DFT results

PBE gives monoclinic Cu-Sn compound CuSn3 (C2/m) (external pressure of 6 GPa) a DOS near E_F (about ±0.2 eV) of 0.432 states/eV per atom.
PBEsol predicts that hcp Rh (P63/mmc) (external pressure of 4.5 GPa) has a DOS near E_F (about ±0.2 eV) of 1.575 states/eV per atom and an average band velocity magnitude at E_F of 3.989 10⁵ m/s.
LDA gives monoclinic zirconium vanadium selenide ZrVSe4 (Pc) (biaxially strained by +1.6% in the (001) plane) an average volume per atom of 21.0 Å^3/atom.
r2SCAN predicts that Cd5ZnO6 (Amm2) has a density of 6.834 g cm⁻³, a nearest-neighbor distance averaged over all atoms of 2.157 Å, an a-axis length of 4.708 Å, a unit-cell parameter b of 3.749 Å, a lattice constant c of 19.92 Å and a ⟨d⟩ from the Cd site to its 5 NNs of 2.273 Å.
HSE06 predicts that trigonal lanthanum lutetium oxide LaLuO3 (P3m1) has a calculated direct band gap of 6.084 eV. Experiment gives LaLuO3 (Pnma) an optical gap of 5.6 eV (at an unstated temperature, on a single crystal).
PET-OMat-S+D3(BJ) (machine-learned potential) predicts that TiSn2S6 (P-3m1) has a B_0 of 37 GPa.
LDA predicts that tetragonal sodium titanium molybdenum oxide Na2TiMoO6 (P4/mmm) has a DOS near E_F (about ±0.2 eV) of 0.082 states/eV per atom.
PBEsol predicts that C15 ZrV2 (Fd-3m) (+2.4% biaxial strain in the (001) plane) has a DOS near E_F (about ±0.2 eV) of 1.938 states/eV per atom, a strain energy of 6.065 meV per atom and a half-trace of the in-plane stress tensor (compression negative) of 2.272 GPa.
PBE predicts that rhombohedral Sc-Pd-Au-Zn compound ScPd4AuZn2 (R-3m) (remark: without LO-TO splitting) has an ω_max(Γ) of 235 1/cm.
rigid-ion Morse (force field) predicts that monoclinic ZnGeO3 (C2/c) (under uniaxial strain of +1.2% in the [001] direction) has a strain energy of 0.887 meV per atom and a σ (uniaxial, tension positive) of 1.802 GPa.
PET-MAD-S 1.6+D3(BJ) (machine-learned potential) predicts that cubic perovskite BaZrO3 (biaxially strained by +3% in the (001) plane) has a strain energy of 26.84 meV per atom and a half-trace of the in-plane stress tensor (compression negative) of 9.096 GPa.
PBEsol predicts that Ruddlesden-Popper Sr2ZrO4 (I4/mmm) (-3% biaxial strain in the (001) plane) has a directional harmonic mean hole mass ⟨1/m_h*⟩⁻¹ of 1.420 m_e, a strain energy of 25.61 meV per atom and a half-trace of the in-plane stress tensor (compression negative) of -9.430 GPa.
PBE gives monoclinic PdNi3Ge2Si2 (Pm) (+2% (001) biaxial strain, out-of-plane dimension fixed) a nearest-neighbor distance averaged over all atoms of 2.370 Å, a minimum first-shell coordination distance d_min of Ge of 2.349 Å and a longest Ge bond length in the first coordination shell of 2.844 Å.
PBE predicts that monoclinic indium scandium nitride InSc2N3 (C2/m) has a density of 4.869 g cm⁻³, a nearest-neighbor distance averaged over all atoms of 2.152 Å, an a-axis length of 11.25 Å, a unit-cell parameter b of 3.747 Å, a lattice constant c of 7.987 Å and a ∠(a, c) of the conventional cell of 90.33 degrees.
r2SCAN predicts that monoclinic Au-In-Sn compound AuInSn3 (Cc) has an average volume per atom of 25.2 Å^3/atom.
WC gives tetragonal Cd3S2Te (I-4m2) an elastic stiffness constant C33 of 62.38 GPa, an elastic stiffness constant C44 of 17.61 GPa, a Poisson's ratio ν_H in the Hill approximation of 0.380, a polycrystalline P-wave velocity of 3.745 km s⁻¹, a polycrystalline transverse sound velocity of 1.648 km s⁻¹ and a Debye characteristic temperature from elastic data of 182.7 K.
LDA predicts that a freestanding sheet of ordered MoS0.5Se1.5 (ε_xx = +3.2%, other strain components zero, x ∥ shortest lattice vector) (remark: doubtful) has a valence band maximum below the vacuum level of 5.43 eV.
SevenNet-l3i5 (machine-learned potential) predicts that wurtzite-derived ZnSiN2 (biaxially strained by -0.5% in the (001) plane) has an average volume per atom of 10.5 Å^3/atom.
LDA predicts that Zn2SSe (Cm) has a calculated band-gap energy of 1.40 eV.
LDA gives CsPbBr2Cl (P4/mmm) (+2% biaxial strain in the (110) plane, other dimensions held) (remark: without LO-TO splitting) an ω_max(Γ) of 113 1/cm.
PBEsol gives orthorhombic ordered Hf0.5Zr0.5O2 (Cmmm) an average volume per atom of 12.5 Å^3/atom.
PET-OMat-S (machine-learned potential) gives GaAlAsSb (P3m1) (-1.6% biaxial strain in the (0001) plane) a wavenumber of the lowest-lying optical phonon at the Brillouin zone centre (negative if imaginary) of 51.48 1/cm.
PBE+U gives VCrO2F2 (C2/c) a maximum local spin moment of 2.980 Bohr magnetons.
PBEsol gives trigonal NaAg2Br2I (P3m1) (biaxially strained by +1% in the (11-20) plane) an average volume per atom of 25.7 Å^3/atom.
rSCAN predicts that tetragonal Co-Pt-Ni compound Co3Pt2Ni3 (P-4m2) (biaxially strained by +1.6% in the (001) plane) has a magnetic moment per atom of 1.14 μB per atom.
LDA (VWN) predicts that trigonal WSeTe (P3m1) (remark: doubtful) has a DOS near E_F (about ±0.2 eV) of 0.292 states/eV per atom.
WC predicts that trigonal cadmium mercury selenide Cd2HgSe3 (P3m1) has a calculated band-gap energy of 0.00 eV.
HSE06@PBE gives monoclinic ordered Ba0.5Ca0.5Mg2P2 (P2/m) (biaxially strained by +2% in the (100) plane) a calculated direct band gap of 1.966 eV.
PBEsol predicts that a freestanding sheet of LaScGeI2 (in the LaYGeI2 lattice) has a calculated band-gap energy of 0.32 eV.
PBEsol gives monoclinic tantalum niobium oxide TaNbO5 (P21/m) (under uniaxial strain of -3.6% in the [010] direction) an average volume per atom of 13.6 Å^3/atom.
LDA gives TiTa2Co9 (P4/mmm) (at 10 GPa) a DOS near E_F (about ±0.4 eV) of 1.086 states/eV per atom.
GFN1-xTB (tight binding) predicts that SnSi3Ge4 (Cc) has an average volume per atom of 24.1 Å^3/atom.